Simulation summary

formula & symmetry & theory & cell volume per atom [Å^3/atom] & experimental value \\
\hline
tetragonal thallium monoselenide & I4/mcm, no. 140 & BLYP & 34 & volume = 28.02 Å³/atom (diffraction) \\
HgBaSe$_{2}$ & Pmc2$_{1}$, no. 26 & DFT (PBE) & 32 & volume = 30.76 Å³/atom (153 K, diffraction) \\